According to WC, Hg<sub>5</sub>Cu in P4/mmm, no. 123 has a density of states within about 0.2 eV of the Fermi level of 0.337 states/eV per atom.
According to PBEsol+SOC, Mg<sub>3</sub>Y<sub>2</sub>Sc in P4/mmm, no. 123 has a density of states within about 0.2 eV of the Fermi level of 1.289 states/eV per atom.
At the r2SCAN+SOC level, Sc3Sb2Se in Immm (-3.6% uniaxial strain along [100], other dimensions held) shows a density of states within about 0.2 eV of the Fermi level of 0.348 states/eV per atom, an energy relative to the unstrained cell of 13.30 meV/atom and a uniaxial stress, positive in tension of -5.184 GPa.
At the DFT (PBEsol) level, BaSrLi in I4mm, no. 107 shows a density of states within about 0.2 eV of the Fermi level of 1.258 states/eV per atom, a shear modulus (Hill average) of 7.24 GPa, a Young's modulus (Hill average) of 17.78 GPa, an elastic constant C11 of 17.42 GPa, an elastic constant C12 of 6.67 GPa and an elastic constant C13 of 7.59 GPa.
According to r2SCAN meta-GGA, Ca<sub>2</sub>PdCuP<sub>2</sub> in P-6m2, no. 187 has a density of states within about 0.2 eV of the Fermi level of 0.199 states/eV per atom, a shear modulus (Hill average) of 41.85 GPa, a Young's modulus (Hill average) of 107.6 GPa, an elastic constant C11 of 176.2 GPa, an elastic constant C12 of 94.80 GPa and an elastic constant C13 of 36.03 GPa.
At the DFT-LDA level, LaHg3Al in I4mm (-0.5% biaxial strain in the (001) plane) shows a density of states within about 0.2 eV of the Fermi level of 0.395 states/eV per atom, an energy relative to the unstrained cell of 0.328 meV/atom and a mean in-plane stress, positive in tension of -0.434 GPa.
At the DFT (PBEsol) level, rock-salt InSe in Fm-3m, no. 225 (ε<sub>biax</sub> = +2.25% in the (001) plane) shows a density of states within about 0.2 eV of the Fermi level of 0.471 states/eV per atom and a mean Fermi velocity of 8.491 10⁵ m/s.
In experiments on ZrN (Fm-3m), the plasma energy is 8.07 eV (at room temperature, by spectroscopic ellipsometry, on an epitaxial film) and the plasma energy is 7.35 eV (film, 295 K, Drude-Lorentz fit to published optical spectra). According to DFT (PBEsol), rock-salt ZrN (uniaxially strained by +2.4% along [001], zero transverse strain) has a density of states within about 0.2 eV of the Fermi level of 0.336 states/eV per atom, a mean Fermi velocity of 9.970 10⁵ m/s, a Drude plasma energy (mean over directions) of 8.764 eV, a Drude plasma energy (in the basal plane) of 8.844 eV, a Drude plasma energy (along c) of 8.601 eV and a resistivity times mean free path, ρλ (mean over directions) of 6.681 10⁻¹⁶ Ω m².
At the r2SCAN+rVV10 level, RuPd<sub>5</sub> in P-62m, no. 189 (uniaxial strain ε = +1.5% along [11-20]) shows a density of states within about 0.2 eV of the Fermi level of 1.815 states/eV per atom, an energy relative to the unstrained cell of 1.867 meV/atom and a uniaxial stress, positive in tension of 2.741 GPa.
According to r2SCAN meta-GGA, Y<sub>2</sub>NS in P6<sub>3</sub>/mmc, no. 194 (cell parameters taken from Sc<sub>2</sub>NS) has a density of states within about 0.2 eV of the Fermi level of 0.289 states/eV per atom.
Measurements on PbFe0.5Nb0.5O3 (alloy, rhombohedral perovskite, R3) find an ordered moment of 2.55 μB (polycrystal, for Fe, 4.2 K, neutron diffraction). According to LDA+SOC, Pb<sub>2</sub>FeNbO<sub>6</sub> in P4/mmm, no. 123 has a density of states within about 0.2 eV of the Fermi level of 0.330 states/eV per atom, a largest spin moment on one atom of 2.879 μB and a largest orbital moment on one atom, in size of 0.066 μB.
At the HSE06 hybrid DFT level, RuRh<sub>2</sub>Pt in P4/mmm, no. 123 shows a density of states within about 0.2 eV of the Fermi level of 0.704 states/eV per atom and a mean Fermi velocity of 6.896 10⁵ m/s.
At the AM05 level, Ge<sub>2</sub>Sn in Imm2, no. 44 shows a density of states within about 0.2 eV of the Fermi level of 0.045 states/eV per atom.
According to r2SCAN+rVV10, IrPt<sub>3</sub> in Pm-3m, no. 221 has a density of states within about 0.2 eV of the Fermi level of 1.409 states/eV per atom, a Drude plasma energy (mean over directions) of 8.344 eV and a resistivity times mean free path, ρλ (mean over directions) of 4.136 10⁻¹⁶ Ω m².
At the HSE06 hybrid DFT level, CaLi<sub>2</sub>InS<sub>4</sub> in I-42m, no. 121 (cell parameters taken from CaAg<sub>2</sub>InS<sub>4</sub>) shows a density of states within about 0.2 eV of the Fermi level of 0.718 states/eV per atom.
At the HISS+SOC level, AlLa<sub>2</sub>Y in P4mm, no. 99 shows a density of states within about 0.2 eV of the Fermi level of 0.795 states/eV per atom and a mean Fermi velocity of 3.364 10⁵ m/s.